Simulation summary

Cs1 O1 (space group Cmce, orthorhombic)
functional: MACE-MPA-0 (machine-learned potential)
cell volume per atom: 28 Å3/atom
experiment: Cs1 O1 (Immm): volume = 26.11 Å³/atom (diffraction)

Se2 Te2 Ti1 Zr1 (space group P3m1, trigonal)
functional: HSE06+D3(BJ)
elastic stiffness constant C33: 56.91 GPa
elastic stiffness constant C44: 24.48 GPa
Poisson's ratio from the Hill-averaged bulk and shear moduli: 0.203

Cd1 Pb1 Se4 Sn2 (space group Pmmm, orthorhombic)
functional: HISS
computed band gap: 0.0 eV

Cd1 K2 O4 Sn1 (space group I-4, tetragonal)
functional: r2SCAN
lowest zone-centre optic mode frequency (negative when imaginary): 85.70 cm-1
average high-frequency dielectric constant: 3.265
orientationally averaged refractive index in the long-wavelength limit: 1.807
double refraction (ne − no): -0.025